Computed values

- Ag2CoSn in P4/nmm, +3.6% shear strain between [001] and [110]: GGA-PBEsol density of states within about 0.2 eV of the Fermi energy 0.472 states/eV per atom, energy difference ΔE with respect to the unstrained lattice 2.109 meV/atom, shear stress component 1.286 GPa
- trigonal ordered ReS0.5Se0.5Te in P3m1: LDA density of states within about 0.2 eV of the Fermi energy 0.915 states/eV per atom
- InBe$_4$Au$_3$ in R3: r²SCAN density of states within about 0.2 eV of the Fermi energy 0.212 states/eV per atom
- PtMn$_3$ in Pm$\bar{3}$m, at the lattice parameters of PtNi$_3$: GGA-PBE density of states within about 0.2 eV of the Fermi energy 1.193 states/eV per atom, spin polarization P close to the Fermi level 15.63 %, maximum local spin moment 0.692 μB [experiment: PtMn3 (Pm-3m): ordered moment = 3 μB (for Mn, give or take 0.3, at 77 K, by neutron diffraction, on a powder)]
- ordered Hf$_{0.5}$Ti$_{0.5}$Si in P2$_1$/m: WC density of states within about 0.2 eV of the Fermi energy 0.283 states/eV per atom
- TiIr$_2$PtSi$_4$ in Pm: GGA-PBEsol density of states within about 0.2 eV of the Fermi energy 0.470 states/eV per atom
- TiRu in Pm$\bar{3}$m, at the lattice parameters of ZrRu: rSCAN density of states within about 0.2 eV of the Fermi energy 0.239 states/eV per atom, average v$_F$ 5.975 10⁵ m/s
- ordered Ta$_{0.5}$Nb$_{0.5}$O$_2$ in Cmmm: r²SCAN density of states within about 0.2 eV of the Fermi energy 0.457 states/eV per atom
- PtPdCo$_2$ in C2/m: GGA-PBE density of states within about 0.2 eV of the Fermi energy 1.040 states/eV per atom, average v$_F$ 3.202 10⁵ m/s, spin polarization P close to the Fermi level -69.14 %, maximum local spin moment 1.910 μB
- MgZr$_2$N$_3$Br in P4/mmm: GGA-PBE density of states within about 0.2 eV of the Fermi energy 0.176 states/eV per atom
- CrB-type SrSi in Cmcm: optB88-vdW density of states within about 0.2 eV of the Fermi energy 0.361 states/eV per atom, ħω_p (directional average) 2.513 eV, orientationally averaged ρλ figure of merit 36.59 10⁻¹⁶ Ω m²
- rocksalt HfN in Fm$\bar{3}$m, biaxially strained by +1.5% in the (001) plane: r²SCAN density of states within about 0.2 eV of the Fermi energy 0.299 states/eV per atom, average v$_F$ 10.94 10⁵ m/s, ⟨σ$_∥$⟩ (tension positive) 9.409 GPa